Calculated properties

Compound, Symmetry, Case, Functional, Remark, Result, expt.
2H-SnS2, -, -, r²SCAN+D3(BJ), doubtful: two programs disagree under rVV10, mean lattice thermal conductivity at 300 K 11.41 W/(m K); lattice thermal conductivity across the c axis at 300 K 16.10 W/(m K); lattice thermal conductivity along the c axis at 300 K 2.026 W/(m K); mean lattice thermal conductivity at 300 K with a single isotope of each element 11.66 W/(m K), "SnS2 (P-3m1): thermal conductivity = 3.45 W/(m K) (nanostructure, 16 nm, in the basal plane, 295 K, microfabricated thermoelectric measurement platform)"
ordered Ge0.5Si0.5C, P-4m2, +1.2% (001) biaxial strain, PET-OMAD-S (machine-learned potential), -, mean lattice thermal conductivity at 300 K 198.9 W/(m K); lattice thermal conductivity across the c axis at 300 K 211.7 W/(m K); lattice thermal conductivity along the c axis at 300 K 173.2 W/(m K); mean lattice thermal conductivity at 300 K with a single isotope of each element 309.9 W/(m K), -
ordered ZnS0.25Se0.75, P-43m, P = 4 GPa, PET-MAD-S 1.6+D3(BJ) (machine-learned potential), -, mean lattice thermal conductivity at 300 K 19.87 W/(m K); mean lattice thermal conductivity at 300 K with a single isotope of each element 20.77 W/(m K), -
wurtzite ZnO, -, -0.75% (10-10) biaxial strain, PET-MAD-S 1.6 (machine-learned potential), -, mean lattice thermal conductivity at 300 K 52.89 W/(m K); lattice thermal conductivity across the c axis at 300 K 49.17 W/(m K); lattice thermal conductivity along the c axis at 300 K 60.33 W/(m K); mean lattice thermal conductivity at 300 K with a single isotope of each element 59.46 W/(m K), "unstrained ZnO (P63mc): thermal conductivity = 54 W/(m K) (300 K, handbook value), thermal conductivity = 54 W/(m K) (single crystal, along c, 300 K); unstrained ZnO (wurtzite, P63mc): thermal conductivity = 60 W/(m K) (in the basal plane)"